Simulation summary

| crystal | space group | case | experiment | theory | remark | result |
|---|---|---|---|---|---|---|
| Ti3Mo13 | Amm2, No. 38 | vanadium atom occupying a Mo lattice site (site 6 of 7), site fraction 1/26 | - | vdW-DF3-opt2 | doubtful: it includes the strain energy of another functional's geometry | substitutional energy 0.0 eV |
| Ba2Zn3In4Sn | P-4m2, No. 115 | - | - | optPBE-vdW | - | D(E) averaged from about 0.4 eV below to about 0.4 eV above E_F 0.383 states/eV per atom |
| Ti6N5 (110) surface | C2/m, No. 12 | 4.3 Å thin film | - | r²SCAN | - | surface energy σ 2.7 J/m2 |
| zirconium orthogermanate | P21/c, No. 14 | - | - | HSE06 | - | theoretical minimum direct energy gap 4.317 eV |
| Mg4AgIn5 (110) surface | P4/mmm, No. 123 | 6.8 Å thin film | - | PBEsol | doubtful | D(E) averaged from about 0.2 eV below to about 0.2 eV above E_F 0.490 states/eV per atom |
| Mg2ScZn | F-43m, No. 216 | point defect Vac_Mg[0] (next to 4 Mg and 4 Zn), 32-atom simulation cell | - | r²SCAN | - | D(E) averaged from about 0.4 eV below to about 0.4 eV above E_F 0.405 states/eV per atom |
| YIr2P2 | - | (100) film, about 8 Å thick (on the ordered crystal's own axes) | - | LDA | - | D(E) averaged from about 0.2 eV below to about 0.2 eV above E_F 0.500 states/eV per atom |
| Cd6HgS3Te4 | R3m, No. 160 | point defect S_Te[0] (site 3 of 4), 42-atom simulation cell | - | HISS | - | theoretical largest eigenvalue gap in the neighborhood of the Fermi level 0.768 eV; theoretical energy of the lowest unoccupied state relative to the highest occupied state 0.768 eV |
| Y3Pd2Sn3 | P-62m | - | - | HSE06 | doubtful: it includes the strain energy of another functional's geometry | E_form -1.0 eV/atom |
| iridium (10-11) surface | R-3m, No. 166 | 11.7 Å thin film | - | r2SCAN+SOC | doubtful: it includes the strain energy of another functional's geometry | surface energy σ 2.5 J/m2 |
| Pb7S3Se2Te2 | P1, No. 1 | point defect As_Se (site 2 of 2), site fraction 1/4 | - | PBEsol | - | unit-cell parameter a 4.281 Å; lattice constant b 9.673 Å; cell parameter along the c axis 10.58 Å; mean dopant-site bond length (CN = 6) 2.952 Å; relative change in volume per atom -0.863 % |
| chalcopyrite CdSnSb2 | - | - | - | LDA | - | bulk modulus B 46 GPa |
| monoclinic germanium(IV) oxide | - | - | GeO2 (rutile, P42/mnm): band gap = 4.68 eV (10 K, optical absorption) | HISS | - | theoretical bandgap energy 5.4 eV |
| NiOsAl4B4 | P4/m, No. 83 | - | - | PET-OMat-S (machine-learned potential) | - | E_form -0.2 eV/atom |
| CsMgTlCl6 (11-20) surface | P312, No. 149 | 6.6 Å thin film | - | HISS+SOC | - | theoretical minimum direct energy gap 3.939 eV |
| CuMn2InSe4 | I-42m | neutral O interstitial, 32-atom cell | - | LDA | - | total spin magnetic moment of the cell 0.000 μ_B; maximum site-projected spin moment 4.414 μ_B |